DFT results

PBEsol predicts that La4C2N5 in C2/m has a C-site bond length averaged over the 2 nearest neighbours of 1.420 Å.

r²SCAN predicts that cubic perovskite lead titanium oxide has a calculated smallest direct gap of 1.947 eV.

PBEsol predicts that In₂Al₃BN₆ in Cm, No. 8 has a me* of 0.25 mₑ.

SevenNet-0 (machine-learned potential) predicts that MgPb in P4/mmm, No. 123 (remark: doubtful: it relaxed to a cell whose proportions differ from the given one's by over 8%; without LO-TO splitting) has a maximum zone-center phonon frequency (no LO-TO splitting) of 133 cm-1.

PBEsol predicts that InAlPSb in R3m, No. 160 (+2.4% biaxial strain in (0001), no Poisson relaxation) has a strain-induced change in total energy of 11.77 meV atom⁻¹ and an average in-plane normal stress (+ tensile, − compressive) of 2.800 GPa.

PBEsol gives InGa₂PAs₂ in Imm2, No. 44 (biaxially strained by -3% in the (001) plane) an average volume per atom of 22.8 Å^3/atom.

r²SCAN predicts that Sr₂MgGe₂O₇ melilite (-0.5% [001] uniaxial strain) (remark: doubtful) has a hole effective mass (harmonic mean over directions) of 6.225 mₑ.

MACE-MPA-0 (machine-learned potential) gives LuGaO₃ in C2/m, No. 12 an average volume per atom of 12.2 Å^3/atom.

PBE gives ScPb2SbO6 in P4/mmm (at 4 GPa) a cell parameter a of 5.733 Å, a c-axis lattice parameter of 4.083 Å, a density ρ of 8.378 g/cc, a mean nearest-neighbour (NN) spacing of 2.164 Å, a distance from antimony to the closest atom in its first coordination shell of 1.957 Å and a longest center-to-vertex distance in the Sb coordination polyhedron of 2.041 Å.

PBEsol gives magnesium metagermanate in C2/m, No. 12 (biaxially strained by -3% in the (001) plane) an average volume per atom of 9.8 Å^3/atom. Experimentally, unstrained MgGeO3 (C2/c) has a volume of 10.88 Å³/atom (293 K, diffraction).

PBE+D3(BJ) gives BiSbTe₃ in P2/m, No. 10 (+3% [010] uniaxial strain) (remark: doubtful) a strain-induced change in total energy of 4.505 meV atom⁻¹.

PBEsol gives AgCu4PdSn2 in R3m an enthalpy of formation of -0.04 eV/atom.

SevenNet-0 (machine-learned potential) predicts that V₃CdN in Pm3̄m, No. 221 (remark: without LO-TO splitting) has a maximum zone-center phonon frequency (no LO-TO splitting) of 554 cm-1.

LDA predicts that SbScS₃ in R3c, No. 161 (P = 0.5 GPa) has an average volume per atom of 22.0 Å^3/atom.

PBEsol gives CsLuHf₂O₆ in Pmm2, No. 25 a me* of 0.45 mₑ.

PBE gives a two-dimensional structure of Ga₂SeS (remark: doubtful) an electron affinity (EA) of 3.90 eV.